DFT results

Sc2AlSb3 (P-6m2) / SevenNet-l3i5 (machine-learned potential) / heat of formation: -0.59 eV/atom
Ti3VSi8 (No. 38), (001) biaxial strain, ε = -2.4% / PET-OMat-S (machine-learned potential) / mean atomic volume: 13.6 Å^3/atom
AgNiCu2Al4 (No. 47) / DFT (PBEsol) (remark: doubtful: it includes the strain energy of another functional's geometry) / heat of formation: -0.25 eV/atom
Cu2ZnSnSSe3 (No. 8), (001) biaxial strain, ε = +3% / DFT (PBEsol) / distance from tin to the furthest atom in its first coordination sphere: 2.601 angstrom / strain perpendicular to the (001) plane: -3.913 %
TiMo3N4 (P-6m2) / PET-OMat-S (machine-learned potential) (remark: without LO-TO splitting) / maximum zone-center phonon frequency (no LO-TO splitting): 627 cm^-1
ordered Si1.5Ge0.5C (No. 156) / DFT (PBE) / cell length a: 3.210 angstrom / c: 8.827 angstrom / mass density: 3.813 g cm⁻³ / mean distance to the closest neighbouring atom: 1.985 angstrom
Mg2HfSiO6 (No. 146) / PBEsol0 / calculated lowest direct bandgap: 7.286 eV
CrAu4 (I4/m), no spin / DFT (PBEsol) (remark: doubtful) / D(E) averaged from about 0.4 eV below to about 0.4 eV above EF: 1.492 states/eV per atom
Pd / DFT (PBE) / mean atomic volume: 15.3 Å^3/atom [experimental value: volume 14.71 Å³/atom (diffraction)]
Ta5NbN6 (No. 189) / SevenNet-l3i5 (machine-learned potential) / mean atomic volume: 11.6 Å^3/atom
AgInPb2 (No. 187) / SCAN / mean atomic volume: 27.6 Å^3/atom
Fe3Co2Mn (No. 164), keeping the Fe3Co2Pt lattice / DFT (PBE) / D(E) averaged from about 0.2 eV below to about 0.2 eV above EF: 0.733 states/eV per atom / spin polarization P close to the Fermi level: 1.67 % / largest on-site spin moment: 2.731 Bohr magnetons
ordered AlAs0.25P0.25Sb0.5 (No. 25), Pm ordering, 62% unlike pairs / HSE06@PBE / calculated band gap: 1.24 eV
β′-CdAg / DFT-LDA / bulk modulus B0: 114 GPa
CsKTeCl6 (No. 216), +2% [110] uniaxial strain, lateral dimensions fixed / DFT (PBEsol) (remark: doubtful) / conduction-band effective mass: 0.68 m_e
ordered Ge0.5Si2.5N4 (No. 166), (0001) biaxial strain, ε∥ = -3%, ε⊥ = 0 / PET-OMat-S (machine-learned potential) / total energy per atom referenced to zero strain: 40.43 meV per atom / mean in-plane stress (negative in compression): -26.80 GPa
Co7Cu3 (No. 156) / PET-OMat-S (machine-learned potential) / mean atomic volume: 11.1 Å^3/atom
PbLa3As3S (No. 187) / RPBE (remark: doubtful: it includes the strain energy of another functional's geometry) / heat of formation: -1.05 eV/atom
zinc-blende AlP (No. 216), (111) biaxial strain, ε = +3% / DFT (PBEsol) / mean atomic volume: 21.4 Å^3/atom
GdNi3B (No. 221) / MACE-MPA-0 (machine-learned potential) (remark: without LO-TO splitting) / maximum zone-center phonon frequency (no LO-TO splitting): 518 cm^-1
ordered Hf0.5Zr0.5O2 (No. 65) / HSE06@PBE / calculated lowest direct bandgap: 5.707 eV
TaWRu3Co3 (No. 99), (001) biaxial strain, ε = -1.5% / revTPSS / mean atomic volume: 12.6 Å^3/atom
ScGa4AlN6 (No. 156) / r2SCAN meta-GGA / conduction-band effective mass: 0.22 m_e
Zn3SeTe2 (P3m1) / GLLB-SC / calculated band gap: 1.28 eV
ordered Sn0.3Si0.7 (No. 44), keeping the Ge3Si7 lattice / DFT (PBEsol) / mean distance to the closest neighbouring atom: 2.323 angstrom / mean distance d_avg of the 4 nearest atoms from the Sn site: 2.469 angstrom
ordered Ga0.5Al0.5N (No. 160) / GW (G₀W₀@PBEsol) / calculated lowest direct bandgap: 4.103 eV
ordered Mg0.5Zn0.5Te (No. 115) / DFT (PBE) / mean atomic volume: 32.0 Å^3/atom
2H-GaSb, (0001) biaxial strain, ε = +0.5% / PET-OMAD-S+D3(BJ) (machine-learned potential) (remark: without LO-TO splitting) / maximum zone-center phonon frequency (no LO-TO splitting): 222 cm^-1 [experimental value: unstrained GaSb (zinc blende, F-43m): highest zone-centre phonon 225.6 cm⁻¹ (Raman scattering)]
ZnSnBr6 (R-3) / DFT (PBE) / conduction-band effective mass: 0.28 m_e
ordered In0.75Al0.25P (No. 6), keeping the In3AlAs4 lattice / HSE06@PBE / calculated band gap: 1.20 eV [experimental value: In0.75Al0.25P (alloy, P63mc): band gap 2.05 eV (nanostructure, 300 K, cathodoluminescence)]
BiSbTe2 (No. 156) / PBE+D3(BJ) / mean atomic volume: 32.3 Å^3/atom
CoBr2 (No. 12) / rev-vdW-DF2 / net magnetic moment μ: 0.00 μ_B/atom